First-principles data

Task: estimate the PBEsol result for the (111) surface of L12 PdCu3 (Pm-3m).
Answer: surface energy 1.6 J/m²

Task: estimate the r2SCAN+rVV10 result for Li2InGaTe4 (I-4).
Answer: shear modulus 13 GPa and Young's modulus 34 GPa

Q: What does Boltzmann equation in PET-MAD, on a structure that the potential relaxed and DFT didn't give for BaGa4Te7 (Pmn2_1) (temperature: 300)?
A: The share of the lattice thermal conductivity that is tunnelling between modes at 300 K by the Boltzmann equation in a learned potential is 21.15 %, the share of the heat-carrying phonons' scattering that is by four-phonon collisions at 300 K by the Boltzmann equation in a learned potential is 20.1 %, the free path beyond which half of the heat is carried at 300 K by the Boltzmann equation in a learned potential is 11.4 nm, the lattice thermal conductivity along a at 300 K by the Boltzmann equation in a learned potential is 0.36 W/(m K), the lattice thermal conductivity along b at 300 K by the Boltzmann equation in a learned potential is 0.63 W/(m K) and the lattice thermal conductivity along c at 300 K by the Boltzmann equation in a learned potential is 0.58 W/(m K).

Task: estimate the r2SCAN+U result for Mg4NiO5 (P6_3/mmc) (remark: the magnetic order is undecided).
Answer: net moment 0.2 μB per atom

Task: estimate the HSE06 result for K4ZnSeS2 (P21/c).
Answer: theoretical band gap 2.9 eV

Task: estimate the r2SCAN result for K4CaP14 (P1).
Answer: density 1.85 g/cm³ and cohesive energy 3.27 eV/atom

Task: estimate the r2SCAN result for MnOsAl3 (P4/mmm).
Answer: energy of formation -0.4 eV per atom

Q: What does Boltzmann equation in r2SCAN give for AlSbO4 (P2/c)?
A: The share of the lattice thermal conductivity that is tunnelling between modes at 300 K by the Boltzmann equation in r2SCAN is 1.17 %, the ratio of the best direction's lattice thermal conductivity to the worst's at 300 K by the Boltzmann equation in r2SCAN is 1.36, the lattice thermal conductivity in its worst direction at 300 K by the Boltzmann equation in r2SCAN is 20.77 W/(m K), the mean width of the phonons, as a share of their frequency, at 300 K by the Boltzmann equation in r2SCAN is 0.67 % and the mean lattice thermal conductivity at 300 K by the Boltzmann equation in r2SCAN is 24.40 W/(m K).

Q: What does r2SCAN give for the Sc2TcAl(311) surface (Fm-3m)?
A: The work function is 3.5 eV.

Task: estimate the r2SCAN result for the (11-1) surface of ZnI3 (C2) (remark: may be polar).
Answer: surface energy 0.2 J/m²

Task: estimate the HSE06 result for delafossite CuGaO2 (R-3m).
Answer: theoretical least direct gap 3.80 eV, density 6.25 g/cm³ and energy above competing phases -20 meV/atom
Measurements on it find a density of 6.034 g/cm³ (X-ray). Measurements on CuGaO2 (Pna21) find an optical gap of 1.47 eV (at an unstated temperature, by diffuse reflectance, on a powder).

Task: estimate the r2SCAN+rVV10 result for the Tl4PdI6(101) surface (P4/mnc).
Answer: surface energy 0.2 J/m²

Q: What does r2SCAN give for NaSr2C6S2 (P3m1)?
A: The energy of formation is -0.9 eV per atom.

Q: What does r2SCAN give for stannite-type CuZn2GaSe4?
A: The density is 5.41 g/cm³, the energy above competing phases is 4 meV/atom and the cohesive energy is 3.18 eV/atom.

Task: estimate the r2SCAN+U result for TaVO4 (P-421m).
Answer: energy of formation -3.0 eV per atom

Task: estimate the HSEsol result for BeGe2Si3As2 (P-4m2).
Answer: energy of formation -0.1 eV per atom

Task: estimate the rVV10 result for In2GeTe4 (R-3m).
Answer: density 6.09 g/cm³, energy above competing phases 45 meV/atom and states at Fermi level 0.25 per eV per atom

Task: estimate the r2SCAN result for SrIr2O7 (Imma).
Answer: density 6.86 g/cm³, energy above competing phases 76 meV/atom, cohesive energy 4.79 eV/atom and states at Fermi level 0.26 per eV per atom

Task: estimate the r2SCAN+rVV10 result for Ca3Sc2S5 (P63/mmc).
Answer: energy of formation -2.3 eV per atom

Task: estimate the r2SCAN result for BaMn3 (P6_3/mmc).
Answer: volume 28 Å³ per atom

Q: What does r2SCAN give for Ag2PbTe2 (P-3m1)?
A: The energy of formation is -0.2 eV per atom.

Task: estimate the r2SCAN with the gap of HSE06, with independent particles result for Bi3SnO7 (C222_1).
Answer: film's extinction coefficient k at 365 nm 0.26 and film's refractive index n at 365 nm 2.51

Q: What does r2SCAN give for the (11-1) surface of Ba3SrSc2Ta2O12 (P21/m)?
A: The surface energy is 1.3 J/m².

Q: What does LDA give for AlTi4N5 (R-3m)?
A: The net moment is 0.0 μB per atom.

Task: estimate the full matrix elements in PBEsol, on HSE06's bands result for Ag2HgSiTeS3 (Cm).
Answer: electron mobility from full matrix elements 310 cm²/(V s)

Task: estimate the the Bethe-Salpeter equation (on r2SCAN's bands) result for SiO(SeO3) (P2_1).
Answer: binding energy of the lowest singlet exciton by the Bethe-Salpeter equation 2.021 eV, height of the lowest singlet exciton above the lowest triplet 666.7 meV, best-polarised oscillator strength of the first bright exciton 1.3 per nm³, total oscillator strength of the first bright exciton 0.43 per nm³, separation of the lowest singlet from the first that isn't dark 0.000 meV and height of the first bright exciton above the lowest singlet 0.000 meV

Q: What does Boltzmann equation in PET-MAD, on a structure that the potential relaxed and DFT didn't give for AgLaPd2O4 (P4_2/mmc) (temperature: 300)?
A: The mean lattice thermal conductivity at 300 K by the Boltzmann equation in a learned potential is 3.48 W/(m K), the lattice thermal conductivity in its best direction at 300 K by the Boltzmann equation in a learned potential is 6.51 W/(m K), the lattice thermal conductivity in its worst direction at 300 K by the Boltzmann equation in a learned potential is 1.97 W/(m K), the ratio of the best direction's lattice thermal conductivity to the worst's at 300 K by the Boltzmann equation in a learned potential is 3.30, the mean lattice thermal conductivity with one isotope of each element at 300 K by the Boltzmann equation in a learned potential is 3.51 W/(m K) and the mean width of the phonons, as a share of their frequency, at 300 K by the Boltzmann equation in a learned potential is 3.09 %.

Q: What does r2SCANh give for Mg2Ti3O8 (C2/m) (remark: without LO-TO splitting)?
A: The top optical phonon is 733 cm⁻¹.

Q: What does r2SCAN give for Fe5B2Bi (I4/mcm)?
A: The largest atomic moment is 2.52 μB, the magnetisation is 0.00 T, the size of the spin polarisation at Fermi level is 0.00 % and the lead of parallel spins over the best other order is -10 meV per magnetic atom.

Task: estimate the HSE06 result for SrPb4Se5 (R-3m).
Answer: theoretical least direct gap 1.12 eV

Q: What does r2SCAN give for the HfNbO3N(11-1) surface (P2_1)?
A: The surface energy is 1.4 J/m².

Task: estimate the r2SCAN result for the (110) surface of Zn3BeS4 (P-43m).
Answer: surface energy 0.6 J/m²